| crystal | space group | system | theory | result | lab value |
|---|---|---|---|---|---|
| GePdPt7Si7 | Pm, No. 6 | - | PBEsol | formation enthalpy -0.70 eV/atom | - |
| SSeSn | C2/m, No. 12 | -2.25% uniaxial deformation along [010] | r²SCAN+rVV10 | computed electronic band gap 0.92 eV | SSeSn (alloy, P-3m1): band gap = 1.59 eV (nanostructure, diffuse reflectance) |
| MoN2Ti | P4/mmm, No. 123 | - | PBEsol | formation enthalpy -1.10 eV/atom | - |
| LaRbS2 | R-3m, No. 166 | uniaxial ε_[0001] = +1.6%, ε⊥ = 0 | MACE-MPA-0+D3(BJ) (machine-learned potential) | energy difference ΔE with respect to the unstrained lattice 1.481 meV per atom; uniaxial stress σ (positive in tension) 0.973 GPa | - |